First-principles data

Ge2SiC (R3m) was studied in revPBE, where its density of states within about 0.4 eV of the Fermi energy equals 0.136 states/eV per atom.
Within PBEsol, θ-Al2O3 (C2/m) is found to have a ρ_calc of 3.593 g/cm3, a mean nearest-neighbour distance of 1.791 Å, an a of 11.81 Å, a b of 2.919 Å, a unit cell dimension c of 5.634 Å and a β (conventional cell) of 104.1 deg. In the lab, it shows a density of 3.56 g/cm³ (θ, 293 K) and a = 11.854, b = 2.904, c = 5.622 Å (neutron powder diffraction, on the paper's own axes).
Within PBE, the (100) surface of ZrCoH3 (Cmcm) (5.3 Å film) is found to have a work function φ of 3.63 eV.
A neutral Nb interstitial in Ta3NbO10 (Amm2) (28-atom cell) was studied in PBEsol, where its calculated width of the largest electronic gap close to E_F equals 2.099 eV and its calculated HOMO-LUMO gap equals 0.030 eV.
Within revPBE, the (110) surface of TiCoCu2 (Pmmm) (6.5 Å film) (remark: doubtful: it includes the strain energy of another functional's geometry) is found to have a surface energy of 1.73 J/m2.
Within PBEsol+D3(BJ), a sheet of CuI (P4/nmm) (2 layers) is found to have an ionization potential of 4.67 eV. Experimentally, CuI (F-43m) has an ionisation energy of 6 eV (photoemission threshold).
Within LDA, ordered W0.5Mo0.5Se2 (Pmma, No. 51) (remark: doubtful: it includes the strain energy of another functional's geometry) is found to have a formation energy from the elements of -0.66 eV per atom.
Within PBE, a carbon substitutional on nitrogen (C_{N}) (site 2 of 4) in α-trisilicon tetranitride (1-in-16 replacement) (remark: doubtful) is found to have a net spin magnetic moment per cell of 0.500 Bohr magnetons and a maximum atom-resolved spin moment of 0.197 Bohr magnetons.
Within r2SCAN, neutral copper at an interstitial site (Cu_{i}) in Hf1 Mn1 O3 (R3c, No. 161) (periodic cell with 40 atoms) (remark: doubtful) is found to have a calculated width of the largest electronic gap close to E_F of 0.958 eV.
Within PET-OMAD-S (machine-learned potential), the (001) surface plane of ruthenium(IV) sulfide (RuS2) (Pnnm, No. 58) (film thickness 3.6 Å) is found to have a surface energy of 1.21 J/m2.
The (110) surface of zinc-blende SiGe (F-43m) (21.5 Å film, hydrogen-capped) was studied in HSE06@PBE, where its conduction band minimum below the vacuum level equals 3.43 eV.
Fe3Co3IrIn (Pmmm) was studied in PBEsol, where its density of states within about 0.4 eV of the Fermi energy equals 0.732 states/eV per atom, its spin polarisation in the vicinity of the Fermi level equals -38.76 %, its maximum atom-resolved spin moment equals 2.866 Bohr magnetons and its ΔH_mix relative to Fe3Ir4In (Pmmm) and Fe3Co4In (Pmmm) equals -20.87 meV atom⁻¹.